Task: estimate the PBEsol result for tetragonal thallium indium telluride (remark: without LO-TO splitting).
Answer: highest-frequency Γ mode without LO–TO splitting 182 1/cm

Q: What does PBEsol give for Zn2Hg3S4Te in R3m, #160 (remark: without LO-TO splitting)?
A: The highest-frequency Γ mode without LO–TO splitting is 323 1/cm.

Task: estimate the rev-vdW-DF2 result for ordered Ge0.5Si0.5C in P-6m2, #187 (+1% uniaxial strain along [11-20]) (remark: without LO-TO splitting).
Answer: highest-frequency Γ mode without LO–TO splitting 904 1/cm

Measurements on BeSe (F-43m) find a highest zone-centre phonon of 501 cm⁻¹ (film, Raman scattering).
Task: estimate the GFN1-xTB (tight binding) result for beryllium selenide in P-3m1, #164 (remark: without LO-TO splitting).
Answer: highest-frequency Γ mode without LO–TO splitting 605 1/cm